Q: What does DFT (PBE) give for HfTiFe4 in P-3m1?
A: The net spin moment is 0.95 μB/atom.

Task: estimate the LAK result for the zirconium platinum sulfide ZrPtS4 in P2/m, no. 10 (-4.5% (100) biaxial strain).
Answer: conduction-band effective mass 0.60 mₑ

Q: What does MACE-MPA-0 (machine-learned potential) give for YTiSO6 in P312, no. 149?
A: The Voigt–Reuss–Hill shear modulus is 65.38 GPa, the Hill-averaged Young's modulus is 170.2 GPa, the C11 is 257.0 GPa, the C12 is 101.2 GPa, the C13 is 92.27 GPa and the C33 is 210.8 GPa.

Task: estimate the rev-vdW-DF2 result for 2H-WSe2 in P63/mmc (-2% biaxial strain in the (0001) plane).
Answer: strain-induced change in total energy 12.13 meV atom⁻¹ and avg. in-plane stress (+ = tension) -4.791 GPa

Q: What does PET-OMAD-S (machine-learned potential) give for the indium gallium selenide InGaSe2 in P4/mmm, no. 123 (biaxially strained by +4.5% in the (001) plane, cell otherwise fixed)?
A: The wavenumber of the lowest-lying optical phonon at the Brillouin zone centre (negative if imaginary) is -40.49 cm-1.

Q: What does PET-OMat-S+D3(BJ) (machine-learned potential) give for Sb2SeTe2 in R3m (+2% uniaxial strain along [11-20])?
A: The cell volume per atom is 30.1 Å³/atom.
When unstrained Sb2SeTe2 (R-3m) is measured, the volume is 30.32 Å³/atom (302 K, diffraction).

Q: What does rev-vdW-DF2 give for Fe in Fm-3m, no. 225 (remark: doubtful)?
A: The density of states within about 0.2 eV of the Fermi energy is 1.672 states/eV per atom, the Fermi-surface average of vF is 3.693 10⁵ m/s, the Voigt–Reuss–Hill shear modulus is 184.0 GPa, the Hill-averaged Young's modulus is 458.3 GPa, the C11 is 448.0 GPa and the C12 is 225.7 GPa.
Experiment gives Fe (Im-3m) a shear modulus of 81.6 GPa (293 K, soft). Experiment gives Fe (phase not stated) a Young's modulus of 205 GPa (polycrystal, average).

Q: What does DFT (PBE) give for the vanadium niobium oxide VNbO4 in Cmmm, no. 65 (-4.5% uniaxial strain parallel to [100])?
A: The density of states within about 0.2 eV of the Fermi energy is 0.659 states/eV per atom, the spin polarisation of the electronic states near the Fermi level is 87.01 % and the maximum site-projected spin moment is 1.288 μ_B.

Task: estimate the DFT (PBEsol) result for an atomically thin sheet of tin sulfide SnS.
Answer: CBM depth below vacuum 3.20 eV

Q: What does DFT (PBE) give for GeSiO4 in P63 (-1.5% biaxial strain in the (0001) plane, other dimensions held)?
A: The hole effective mass (harmonic mean over directions) is 2.147 mₑ, the strain-induced change in total energy is 2.144 meV atom⁻¹ and the avg. in-plane stress (+ = tension) is -1.263 GPa.

Task: estimate the DFT (r2SCAN) result for PtNi3Al4 in Cmmm (+4.5% shear strain between [001] and [010]).
Answer: density of states within about 0.2 eV of the Fermi energy 0.357 states/eV per atom

Task: estimate the DFT (PBEsol) result for Ni2GeSi in Pmc21, no. 26 (-2.4% uniaxial strain parallel to [100]).
Answer: cell volume per atom 12.4 Å³/atom

Task: estimate the DFT (PBEsol) result for LuGa2AlS6 in R3 (+4.5% biaxial strain in the (0001) plane).
Answer: conduction-band effective mass 0.17 mₑ

Q: What does AM05 give for delta1-MoN?
A: The density of states within about 0.2 eV of the Fermi energy is 0.530 states/eV per atom and the Fermi-surface average of vF is 6.399 10⁵ m/s.

Q: What does DFT (LDA) give for the Y-Rh compound YRh5 in P6/mmm, no. 191?
A: The cell volume per atom is 16.1 Å³/atom.
In experiments on it, the volume is 16.38 Å³/atom (diffraction).

Task: estimate the rev-vdW-DF2 result for B2 RuAl in Pm-3m.
Answer: theoretical bandgap 0.00 eV
Experiment gives RuAl (Pm-3m) a band gap of 0 eV (metallic, no gap).

Q: What does PBE+D4 give for Sr2SeSO2 in Cc, no. 9 (+2% (001) biaxial strain)?
A: The strain-induced change in total energy is 5.064 meV atom⁻¹ and the avg. in-plane stress (+ = tension) is 1.812 GPa.

Q: What does HSE06@PBE give for GaPSe4 in I-4, no. 82 (biaxially strained by -3.6% in the (001) plane, cell otherwise fixed)?
A: The theoretical lowest direct band-gap energy E_dir is 2.730 eV.

Task: estimate the DFT (PBEsol) result for the zirconium iridium boride ZrIr3B2 in P6/mmm, no. 191.
Answer: theoretical bandgap 0.00 eV

Task: estimate the DFT (PBEsol) result for Te in P3121, no. 152 (at 4 GPa) (remark: doubtful).
Answer: ΔH relative to Pm-3m -14.21 meV atom⁻¹

Task: estimate the DFT (PBEsol) result for an atomically thin sheet of SnGeBi4Se8 (remark: doubtful: the k-mesh, or the interpolation on it, may be too coarse).
Answer: work function Φ 5.51 eV

Task: estimate the PET-OMAD-S (machine-learned potential) result for Mg2PbPBr3 in P4/mmm (remark: without LO-TO splitting).
Answer: highest-frequency Γ mode without LO–TO splitting 220 cm-1

Q: What does MACE-MPA-0 (machine-learned potential) give for Cs2SnI6 double perovskite?
A: The cell volume per atom is 48.2 Å³/atom.
When Cs2SnI6 (Fm-3m) is measured, the volume is 43.67 Å³/atom (293 K, diffraction).

Task: estimate the PBE+D3(BJ) result for LaOBiSe2 in P4/nmm, no. 129.
Answer: cell volume per atom 24.7 Å³/atom